Computed values

At the r2SCAN+rVV10 level, chromium ditelluride (CrTe2) [P3m1, #156] shows a net magnetization of 0.10 Bohr magnetons per atom. Experiment gives CrTe2 (P-3m1) a saturation moment per atom of 0.5667 μB.